Simulation summary

orthorhombic Cr5B6 in Cmmm, No. 65 by r²SCAN → modulus of rigidity 218 GPa, Young's modulus (Y) 509 GPa
monoclinic Y4Ga2O9 in P21/c, No. 14 by r²SCAN → modulus of rigidity 63 GPa, Young's modulus (Y) 163 GPa
Fe2AlB2 MAB phase by r²SCAN → modulus of rigidity 157 GPa, Young's modulus (Y) 383 GPa; vs measured: shear modulus = 107.7 GPa (298 K, mechanical resonance), Young's modulus = 264.5 GPa (298 K, mechanical resonance)
trigonal TiMoAs2 in P-3m1, No. 164 by r²SCAN → modulus of rigidity 98 GPa, Young's modulus (Y) 241 GPa